First-principles data

crystal; symmetry; case; method; remark; top zone-centre optical mode [cm-1]; expt.
rock-salt TiN; Fm-3m; +1% biaxial strain in the (110) plane; GFN1-xTB (tight binding); without LO-TO splitting; 284; -
NaCl-type lanthanum monoxide; -; -; PET-OMat-S (machine-learned potential); without LO-TO splitting; 310; -
Bi₄P₃Cl₃; Cm; -; MACE-MPA-0 (machine-learned potential); without LO-TO splitting; 354; -
2H-Si₀.₅Ge₀.₅; -; -1.6% biaxial strain in the (0001) plane; DFT (PBEsol); without LO-TO splitting; 417; Si0.5Ge0.5 (diamond-type random alloy, Fd-3m): highest zone-centre phonon 490 cm⁻¹ (film, 300 K, Raman scattering)